First-principles data

r2SCANh run on monoclinic Ti2Nb11B11O48 (C2, No. 5) finished: cell volume per atom = 9 Å^3/atom
r2SCAN+rVV10 run on trigonal KYZn4P4 (P-3m1, No. 164) finished: cell volume per atom = 20 Å^3/atom
r2SCAN+U run on monoclinic Ga2Mo3O12 (P2_1/c, No. 14) finished: cell volume per atom = 16 Å^3/atom
r2SCAN meta-GGA run on monoclinic KSi8As3 (C2/m, No. 12) finished: cell volume per atom = 24 Å^3/atom
r2SCAN meta-GGA run on cubic ScCuSn (F-43m, No. 216) finished: cell volume per atom = 20 Å^3/atom
r2SCAN+rVV10 run on PrC12Br2 (Imma) finished: cell volume per atom = 15 Å^3/atom
r2SCAN meta-GGA run on tetragonal RhPb2 (I4/mcm, No. 140) finished: cell volume per atom = 22 Å^3/atom [experimental value: volume 21.64 Å³/atom (diffraction)]
r2SCAN meta-GGA run on NiHg3 (Fmmm) finished: cell volume per atom = 21 Å^3/atom
r2SCAN meta-GGA run on monoclinic ZnScAlO4 (P2/m, No. 10) finished: cell volume per atom = 11 Å^3/atom
r2SCAN+rVV10 run on Ba2Sn (Pnma) finished: cell volume per atom = 43 Å^3/atom
r2SCAN meta-GGA run on monoclinic LuMgAlSiO6 (Pc, No. 7) finished: cell volume per atom = 9 Å^3/atom
r2SCAN meta-GGA run on monoclinic Dy3ThV4O12 (P2_1/m, No. 11) finished: cell volume per atom = 12 Å^3/atom
r2SCAN+rVV10 run on orthorhombic BaLa3Ga4 (Pmmn, No. 59) finished: cell volume per atom = 30 Å^3/atom
r2SCAN meta-GGA run on monoclinic AgMgGe22O47 (Pm, No. 6) finished: cell volume per atom = 10 Å^3/atom
r2SCAN meta-GGA run on cubic Cs2Sr2W3O12 (P2_13, No. 198), nonmagnetic calculation finished: cell volume per atom = 23 Å^3/atom
r2SCAN+rVV10 run on tetragonal BaZrSeS2 (P4/mbm, No. 127) finished: cell volume per atom = 26 Å^3/atom